* Mg2CdZnSe4 [Amm2]: r²SCAN+D3(BJ) harmonic average of the effective mass of holes over crystal directions 0.472 m_e
* orthorhombic tridymite (SiO2) [C2221]: DFT-PBEsol average volume per atom 15.3 Å³ per atom [measured: volume 15.08 Å³/atom (diffraction)]
* TiNb₂RuN₄ [Pmm2, No. 25]: r²SCAN+SOC average volume per atom 10.8 Å³ per atom
* ordered SnS₀.₅Te₁.₅ [Cm, No. 8]: HSE06+D3(BJ) (remark: doubtful: the gap is so narrow that the bands may be crossed or inverted) calculated band-gap energy 0.14 eV
* PtZnAg2 [P4mm]: DFT-PBEsol formation energy per atom -0.19 eV atom⁻¹
* Ir₅Pt₃ [P4/mmm, No. 123], 7.5 GPa: DFT-HSE06 (remark: without LO-TO splitting) ω_max(Γ) 215 cm^-1
* InGa5P4As2 [P1]: PET-OMat-S (machine-learned potential) Debye temperature from elastic wave velocities 352.9 K
* Mg₄HgZnTe₆ [P3m1, No. 156]: TASK electron band mass 0.18 m_e
* Hf₃ZrC₂S₂ [P3m1, No. 156]: DFT-r2SCAN average volume per atom 15.0 Å³ per atom
* NbWSiP [Imm2]: r²SCAN+D3(BJ)-ATM formation energy per atom -0.58 eV atom⁻¹
* PdB [P-3m1, No. 164]: DFT-HSE06 calculated band-gap energy 0.00 eV
* AuBiOSe [Cmme, No. 67]: MACE-MPA-0 (machine-learned potential) (remark: without LO-TO splitting) ω_max(Γ) 390 cm^-1
* LiCd₂AlSe₄ [I-4, No. 82]: r²SCAN+D4 (remark: doubtful: it includes the strain energy of another functional's geometry) formation energy per atom -1.00 eV atom⁻¹
* Sr₃Sc₂O₆ [I4/mmm, No. 139], biaxial ε_∥ = -1.2%, (001) plane: SevenNet-l3i5 (machine-learned potential) average volume per atom 15.2 Å³ per atom
* Ti₂TaPb [P4/mmm, No. 123]: DFT-PBEsol Debye temperature from elastic wave velocities 300.7 K
* platinum monogermanide (PtGe) [P2₁3, No. 198]: DFT-PBEsol crystallographic density D_x 13.84 g/cm^3, mean NN distance 2.563 Å, unit-cell edge length a 5.046 Å, Pt-site bond length averaged over the 13 nearest neighbours 2.943 Å
* TiIrPtAu [Pmmm, No. 47]: optB88-vdW average volume per atom 15.6 Å³ per atom
* platinum monoboride (PtB) [P6₃/mmc, No. 194]: PBEsol+SOC formation energy per atom 0.05 eV atom⁻¹
* NbVMo₂ [Fm-3m, No. 225]: r²SCAN+rVV10 average volume per atom 15.5 Å³ per atom
* CaCuPtSi₂ [I-4m2, No. 119], biaxial ε_∥ = -1.2%, (001) plane: rVV10 average volume per atom 17.1 Å³ per atom
* GaAl₂As₃ [C222₁, No. 20]: DFT-r2SCAN speed of sound (longitudinal, polycrystalline) 5.685 km/s, transverse sound velocity v_t of the polycrystalline aggregate 3.298 km/s, Debye temperature from elastic wave velocities 384.0 K
* NbTiGeSi₃ [C2, No. 5]: PET-OMat-S (machine-learned potential) VRH shear modulus G 106.3 GPa, isotropic Young's modulus in the Voigt–Reuss–Hill (VRH) scheme 256.9 GPa, Poisson's ratio (Voigt–Reuss–Hill average) 0.208, speed of sound (longitudinal, polycrystalline) 7.236 km/s, transverse sound velocity v_t of the polycrystalline aggregate 4.393 km/s, Debye temperature from elastic wave velocities 586.5 K
* ZnAl₂SnO₆ [R3, No. 146]: DFT-r2SCAN lowest optical phonon frequency at Γ (imaginary shown as negative) 142.2 cm^-1, mean electronic dielectric constant ε_∞ 3.692, polarization-averaged long-wavelength refractive index 1.921, optical birefringence (extraordinary minus ordinary) -0.049
* YAg₂Si₂ [I4/mmm, No. 139]: WC electronic DOS in a window of about ±0.2 eV centered on the Fermi energy 0.207 states/eV per atom